Computed values

- Cu2CdSnTe2S2 (Fmm2): r²SCAN formation energy from the elements -0.36 eV/atom
- Nb10Ge7 (P-31m): r²SCAN theoretical density 8.39 g/cm³, energy above the convex hull of competing phases 8 meV per atom, E_coh per atom 5.88 eV/atom, D(E_F) 0.57 per eV per atom
- hexagonal Ni2In, compare: mixture: GGA-PBEsol GGA-PBEsol atomic volume 13.44 A^3/atom, PBEsol formation energy -0.043 eV/atom [experiment: volume = 13.56 Å³/atom (diffraction)]
- HfCrSi (Pnma): r²SCAN formation energy from the elements -0.60 eV/atom
- Ca3Lu4O9 (R3): r²SCAN+rVV10 bulk modulus B 137 GPa
- ordered Mg0.2Zn0.8Te (I-4m2): the study of doping limits (r²SCAN+rVV10, against HSE06's band edges) CBM energy minus n-type Fermi-level pinning energy 0.46 eV, E_pin(p-type) − E_VBM -0.29 eV
- Ca3Pt2Bi3 (Cmcm), neutral calcium vacancy, under calcium-rich conditions: r²SCAN defect formation energy 2.45 eV
- HfZr2C2 (C2/m): r²SCAN bulk modulus B 168 GPa